DFT results

Q: What does HSE06 give for BaGa2GeO6 [R-3]?
A: The calculated minimum direct band gap is 5.420 eV.

Task: estimate the PBEsol result for ZnSc2GeN4 [I-42m] (on the lattice of ZnGa2GeN4).
Answer: GH 26.23 GPa, VRH-averaged elastic modulus E 76.05 GPa, elastic stiffness c11 268.8 GPa, elastic stiffness c12 254.5 GPa and elastic stiffness c13 236.1 GPa

Task: estimate the PET-OMat-S (machine-learned potential) result for MnGe4S5 [I4] (cell parameters taken from MnGe4Se5).
Answer: elastic stiffness c44 3.53 GPa, ν (Hill average) 0.216, vL (polycrystal) 2.684 km s⁻¹, polycrystalline shear wave velocity 1.616 km s⁻¹ and Debye temperature from elastic constants 187.4 K

Q: What does r²SCAN+rVV10 give for Ni2AuAgSb4 [P2/m]?
A: The atomic volume is 20.1 Å³/atom.

Task: estimate the PET-MAD-S 1.6 (machine-learned potential) result for Mg7Sn [Fm-3m] (biaxially strained by +2% in the (001) plane).
Answer: atomic volume 23.2 Å³/atom

Q: What does PBEsol give for YAgO2 [P6_3/mmc]?
A: The atomic volume is 16.1 Å³/atom.

Q: What does rVV10 give for C4H7BrClNS2 [Cc]?
A: The calculated E_gap is 1.97 eV.

Q: What does GAM give for C26H34N4 [P-1] (at 3 GPa)?
A: The CBM effective mass is 1.98 m_e.

Task: estimate the r2SCAN result for BaLa2CuS5 [I4/mcm].
Answer: enthalpy of formation -2.01 eV per atom

Task: estimate the rMS-RPBEl result for Ta4SnC2Se [P-6m2].
Answer: enthalpy of formation -0.44 eV per atom

Task: estimate the PBEsol result for SrNb2S6 [P-31m].
Answer: CBM effective mass 0.73 m_e

Task: estimate the PBEsol+DMFT result for MnCo2Sn [Fm-3m] (+3% uniaxial strain along [110], other dimensions held).
Answer: largest lasting magnetic moment of any d shell in the paramagnetic regime 3.553 Bohr magnetons and largest instantaneous d-shell magnetic moment 3.703 Bohr magnetons

Task: estimate the r2SCAN result for Pb4CdTe5 [I4/mmm].
Answer: calculated minimum direct band gap 1.113 eV

Q: What does AM05+SOC give for Pd2Ni2Al [I4/mmm]?
A: The average DOS within approximately ±0.2 eV of the Fermi level is 0.991 states/eV per atom, the largest local spin magnetic moment μ_spin is 0.532 Bohr magnetons and the magnitude of the largest atomic orbital magnetic moment is 0.057 Bohr magnetons.

Task: estimate the LDA result for Be2C3 [Pnnm].
Answer: calculated E_gap 1.00 eV

Q: What does PBEsol give for InGa4Al2P7 [R3m]?
A: The calculated E_gap is 1.15 eV.

Task: estimate the MACE-MPA-0 (machine-learned potential) result for PtGe (platinum monogermanide) [P6_3/mmc].
Answer: atomic volume 17.5 Å³/atom
Measurements on PtGe (Pnma) find a volume of 16.08 Å³/atom (diffraction).

Q: What does MACE-MPA-0 (machine-learned potential) give for CoFe [Cmme]?
A: The atomic volume is 11.6 Å³/atom.
When CoFe (Pm-3m) is measured, the volume is 11.66 Å³/atom (diffraction).

Q: What does r2SCAN give for V2Al [Cmcm]?
A: The atomic volume is 13.8 Å³/atom.

Q: What does AK13 give for PbZrO3 (PZO) [Amm2] (+0.75% axial strain in the [001] direction)?
A: The calculated minimum direct band gap is 4.167 eV.

Q: What does RPA@r²SCAN give for RuRhAl4 [Cmmm]?
A: The enthalpy of formation is -0.70 eV per atom.

Task: estimate the LDA result for VSb3Te8 [R-3m].
Answer: total magnetic moment per atom 0.11 Bohr magnetons per atom

Q: What does optB88-vdW give for K2MgCl2I2 [I4/mmm]?
A: The atomic volume is 31.2 Å³/atom.

Q: What does HSE06 give for MgSc2Se2S2 [C2]?
A: The enthalpy of formation is -1.65 eV per atom.

Task: estimate the LDA (VWN) result for Hf7Ru [I4/mmm].
Answer: calculated E_gap 0.00 eV

Task: estimate the HSE06 result for AuTePSe [R3m] (remark: doubtful: it includes the strain energy of another functional's geometry).
Answer: enthalpy of formation 0.18 eV per atom

Q: What does PBEsol give for hexagonal gadolinia [P-3m1] (biaxially strained by -1.6% in the (11-20) plane) (remark: doubtful)?
A: The CBM effective mass is 3.21 m_e.

Q: What does LAK give for ordered Mg0.6Hg0.4Se [I-4m2] (biaxially strained by -0.75% in the (001) plane)?
A: The calculated E_gap is 1.17 eV.

Task: estimate the PET-OMat-S (machine-learned potential) result for Sc2InSe [P6_3/mmc].
Answer: atomic volume 22.8 Å³/atom

Q: What does PBEsol give for Rh3Au5 [I-4m2]?
A: The density ρ is 17.16 g/cc, the average nearest-neighbor distance is 2.771 Å, the unit-cell parameter a is 3.934 Å, the unit-cell parameter c is 16.18 Å and the ⟨dNN⟩ (Au site, 12-fold coordination) is 2.814 Å.

Q: What does AM05 give for MnAl (manganese aluminum) [Imma] (moments aligned ferromagnetically) (remark: doubtful: it includes the strain energy of another functional's geometry)?
A: The enthalpy of formation is -0.19 eV per atom.
Experimentally, MnAl (phase not stated) has a formation enthalpy of -0.225 eV/atom.

Q: What does HSE06+BSE give for paraelectric barium monoaluminate (+2.4% biaxial strain in (0001), no Poisson relaxation)?
A: The n(589 nm) with excitonic effects is 1.784.
Measurements on unstrained BaAl2O4 (P63) find a refractive index of 1.683 (at 589 nm).